{"formula": "β-titanium", "measured": "volume 17.68 Å³/atom (298 K, diffraction)", "xc": "PET-OMat-S (machine-learned potential)", "V/N [Å^3/atom]": 17.2}
{"formula": "tetragonal TaRuCoAl", "sg": "P4mm, #99", "case": "at 4 GPa", "xc": "DFT (PBEsol)", "lattice constant a [angstrom]": 3.049, "lattice parameter c [angstrom]": 5.763, "density [g/cc]": 11.40, "mean distance to the closest neighbouring atom [angstrom]": 2.571, "d_min(Co–first shell) [angstrom]": 2.560, "d_max from Co to its first coordination shell [angstrom]": 3.049}
{"formula": "hexagonal VMnAlC", "sg": "P-6m2, #187", "xc": "DFT (PBE)", "D(E) averaged from about 0.4 eV below to about 0.4 eV above EF [states/eV per atom]": 0.730, "degree of spin polarisation around EF [%]": 4.50, "largest on-site spin moment [Bohr magnetons]": 1.348}
{"formula": "trigonal KNiMo2O8", "sg": "P-3m1, #164", "xc": "r2SCAN meta-GGA", "net spin moment [μB per atom]": 0.25}
{"formula": "monoclinic TiSiP2I2", "sg": "Pm, #6", "xc": "r2SCAN+D3(BJ)", "d_min(Ti–first shell) [angstrom]": 2.452, "d_max from Ti to its first coordination shell [angstrom]": 2.923}
{"formula": "cubic LuLaCrGa6", "sg": "F-43m, #216", "xc": "PET-OMat-S (machine-learned potential)", "lowest zone-center optical phonon frequency (negative if imaginary) [1/cm]": 58.16}
{"formula": "CdIn2Se4", "sg": "P-42m", "measured": "electron mass 0.15 m_e (α, 300 K, thermoelectric power)", "xc": "r2SCAN meta-GGA", "conduction-band effective mass [m_e]": 0.15}
{"formula": "ScAlO3", "sg": "R3c", "case": "+1.6% biaxial strain in the (0001) plane, other dimensions held", "xc": "DFT-LDA", "mean distance to the closest neighbouring atom [angstrom]": 1.920, "d_min(O–first shell) [angstrom]": 1.884, "d_max from O to its first coordination shell [angstrom]": 2.183}
{"formula": "monoclinic Y2In3BN6", "sg": "Cm, #8", "xc": "DFT (PBEsol)", "theoretical bandgap energy [eV]": 0.35}
{"formula": "Ba2InNbO6", "sg": "P4/mmm", "xc": "DFT (PBE)", "V/N [Å^3/atom]": 14.9}
{"formula": "GaAlO3", "sg": "R3c", "case": "+0.75% biaxial strain in the (10-10) plane", "xc": "PET-OMAD-S (machine-learned potential)", "V/N [Å^3/atom]": 9.2}
{"formula": "tetragonal CsAgF3", "sg": "I4/mcm, #140", "case": "+0.8% biaxial strain in the (001) plane", "measured": "unstrained CsAgF3 (I4/mcm): volume 17.94 Å³/atom (diffraction)", "xc": "CHGNet 0.3.0 (machine-learned potential)", "V/N [Å^3/atom]": 19.6}
{"formula": "Fe2Co2Ni", "sg": "R3m", "case": "+1.5% uniaxial strain along [11-20], other dimensions held", "xc": "DFT (PBEsol)", "net spin moment [μB per atom]": 1.76}
{"formula": "monoclinic manganese dibromide", "sg": "C2/m, #12", "case": "at 1.5 GPa", "measured": "MnBr2 (P-3m1): band gap 5.1 eV (film, 2 layers, 1.7 K, scanning tunnelling spectroscopy)", "xc": "rev-vdW-DF2", "theoretical bandgap energy [eV]": 1.37}
{"formula": "tetragonal OsTcO6", "sg": "P4/mmm, #123", "case": "+0.5% uniaxial strain along [001]", "xc": "DFT (PBE)", "D(E) averaged from about 0.2 eV below to about 0.2 eV above EF [states/eV per atom]": 0.296}
{"formula": "tausonite (strontium titanium oxide)", "case": "+0.75% biaxial strain in the (001) plane", "measured": "SrTiO3 (Pm-3m): electron mass 1.5 mₑ (a cyclotron mass, at a low temperature, by quantum oscillations, on electron-doped single crystals)", "xc": "AM05", "conduction-band effective mass [m_e]": 0.55}
{"formula": "rhombohedral Li16Sb2N8O", "sg": "R-3, #148", "case": "at 3 GPa", "xc": "PET-OMat-S (machine-learned potential)", "V/N [Å^3/atom]": 9.5}
{"formula": "geikielite (magnesium titanium trioxide)", "sg": "R-3, #148", "measured": "highest zone-centre phonon 714 cm⁻¹ (powder, 293 K, Raman spectroscopy)", "xc": "DFT (PBEsol)", "remark": "without LO-TO splitting", "maximum zone-center phonon frequency (no LO-TO splitting) [1/cm]": 702}
{"formula": "monoclinic PtCrO2", "sg": "C2/m, #12", "case": "-1.5% uniaxial strain along [001]", "xc": "DFT (PBE)", "net spin moment [μB per atom]": 0.00}
{"formula": "monoclinic Ir2CoNi5Si8", "sg": "Pm, #6", "xc": "PET-OMAD-S (machine-learned potential)", "V/N [Å^3/atom]": 12.4}
{"formula": "BaAl2ZrO6", "sg": "P4/mmm", "xc": "DFT (PBEsol)", "density [g/cc]": 6.050, "mean distance to the closest neighbouring atom [angstrom]": 1.995, "lattice constant a [angstrom]": 3.735, "lattice parameter c [angstrom]": 7.448, "⟨d⟩ from the Zr site to its 12 NNs [angstrom]": 2.513}
{"formula": "TlLiI2", "sg": "P4/mmm", "xc": "DFT (PBEsol)", "V/N [Å^3/atom]": 31.6}
{"formula": "orthorhombic MgAg3", "sg": "Cmmm, #65", "xc": "AM05", "D(E) averaged from about 0.2 eV below to about 0.2 eV above EF [states/eV per atom]": 0.283, "mean Fermi speed [10⁵ m/s]": 11.09}
{"formula": "Sr2Co2Zn5F18", "sg": "P-1", "xc": "r2SCAN meta-GGA", "largest on-site spin moment [Bohr magnetons]": 2.760}